MgCdSi2As4 in I-4, no. 82 was studied in r2SCAN, where its B_0 equals 67 GPa.

Within r2SCAN, Be4Zn3B12 in Pm-3n is found to have a B_0 of 131 GPa.

Within r2SCAN, Rh3Ga7 in Im-3m, no. 229 is found to have a B_0 of 114 GPa.

Within LDA, InPS4 in I-4 is found to have a B_0 of 28 GPa.

Zn4Sn2SeS3Cl8 in Pm, no. 6 was studied in r²SCAN+rVV10, where its B_0 equals 22 GPa.

HfTaSi in Ima2, no. 46 was studied in r2SCAN, where its B_0 equals 184 GPa.

Within r²SCAN+rVV10, Dy9S8F11 in P63/mmc is found to have a B_0 of 121 GPa.

Within r2SCAN, BaAg4Al4 in I422, no. 97 is found to have a B_0 of 74 GPa.

Experiment gives MgSe (Fm-3m) a bulk modulus of 62.8 GPa (powder, energy-dispersive X-ray diffraction under pressure). Within r²SCAN+rVV10, rock-salt MgSe is found to have a B_0 of 68 GPa.

Ge5As4P25 in P-1, no. 2 was studied in r²SCAN+rVV10, where its B_0 equals 34 GPa.

Cs2Si2Te2Se3 in P2_13, no. 198 was studied in r²SCAN+rVV10, where its B_0 equals 11 GPa.

Li2TiO2 in P31m, no. 157 was studied in r2SCAN, where its B_0 equals 108 GPa.

Within r²SCAN+rVV10, ReOsGaGe2 in I4mm, no. 107 is found to have a B_0 of 223 GPa.

Mg4HfN4 in P2/m was studied in r2SCAN, where its B_0 equals 135 GPa.

Within r2SCAN, Fe4CoAlSi4 in R3m, no. 160 is found to have a B_0 of 248 GPa.

Cu3Au3Nb2Te8 in R3m, no. 160 was studied in r2SCAN, where its B_0 equals 32 GPa.

ZnSiSe3 in I-42d, no. 122 was studied in r²SCAN+rVV10, where its B_0 equals 43 GPa.

Within r2SCAN, NaAu3Hf2O6 in C2/m, no. 12 is found to have a B_0 of 112 GPa.

Within r²SCAN+rVV10, Ba4Bi2Cd2O10(O2) in Amm2, no. 38 is found to have a B_0 of 102 GPa.

Within r2SCAN, ScGeO in P4/nmm, no. 129 is found to have a B_0 of 108 GPa.

NaAg3Ti2Se6 in Cm was studied in r²SCAN+rVV10, where its B_0 equals 62 GPa.

PtGa5 in I4/mcm, no. 140 was studied in r2SCAN, where its B_0 equals 99 GPa.

Cu2SiF8 in C2/m, no. 12 was studied in r²SCAN+U+rVV10, where its B_0 equals 47 GPa.

Sr9Y2O12 in P-3m1, no. 164 was studied in r²SCAN+rVV10, where its B_0 equals 107 GPa.